At the revPBE level, La5Sn3 [P63/mcm] (on the lattice of La5Pb3) shows a density of states within about 0.4 eV of the Fermi level of 1.099 states/eV per atom.

According to SevenNet-0 (machine-learned potential), WMo7N8 [#8] ((010)-plane biaxial strain: -3%) has an energy relative to the unstrained cell of 26.91 meV/atom and a mean in-plane stress, positive in tension of -13.63 GPa.

At the MACE-MPA-0 (machine-learned potential) level, YSc3In2N6 [Cm] (-1.5% uniaxial strain along [100]) shows an energy relative to the unstrained cell of 1.925 meV/atom and a uniaxial stress, positive in tension of -3.391 GPa.

At the PBEsol+D3(BJ) level, sodium magnesium fluoride [#62] ((001)-plane biaxial strain: +2.25%) shows a computed smallest direct gap of 6.762 eV.

According to PBE0+D3(BJ)-ATM, InGa3Se3S [#156] (under uniaxial strain of +3% in the [1-100] direction) has a computed smallest direct gap of 1.756 eV.

At the PET-OMat-S (machine-learned potential) level, W2As3 [C2/m] (+1.6% uniaxial strain along [100]) shows an energy relative to the unstrained cell of 1.800 meV/atom and a uniaxial stress, positive in tension of 2.000 GPa.

At the PBEsol+U level, CoZnTe2 [#115] shows a largest spin moment on one atom of 2.286 μB.

According to PBEsol, a sheet of Bi2InSbTe6 has a computed smallest direct gap of 0.883 eV.

At the r2SCAN level, hcp Co [P63/mmc] (+1.6% biaxial strain in the (0001) plane) shows a computed band gap of 0.00 eV. Experimentally, unstrained Co (P63/mmc) has a band gap of 0 eV (a metal, no gap).

According to PBE, Al3As2PO12 [C2] has a formation energy of -2.21 eV/atom.

According to HSE06@PBE, GeSiN2O [#4] ((001)-plane biaxial strain: +2.4%) has a computed smallest direct gap of 5.015 eV.

At the HSE06 level, perovskite potassium tantalate ((001)-plane biaxial strain: -2.4%) shows a computed smallest direct gap of 3.686 eV. Measurements on unstrained KTaO3 (Pm-3m) find a smallest direct gap of 4.35 eV (single crystal, spectroscopic ellipsometry).

According to r2SCAN+D3(BJ), PbGeP2 [#156] ((0001)-plane biaxial strain: -3.6%) has a volume of 25.5 Å³/atom.

At the PBE level, Li2CdSiS4 [#82] (under uniaxial strain of -3% in the [001] direction) (remark: without LO-TO splitting) shows a highest zone-center phonon frequency of 494 cm-1.

According to PBE+D3(BJ), Al2AsSb [#160] (remark: without LO-TO splitting) has a highest zone-center phonon frequency of 361 cm-1.

According to PBE+D3(BJ), Ag2ClI [P4mm] has a density of 6.228 g/cm³, a mean distance to the nearest neighbour of 2.721 Å, a lattice constant a of 4.672 Å, a lattice constant c of 4.618 Å and a mean distance from the Ag site to its 8 nearest neighbours of 3.034 Å.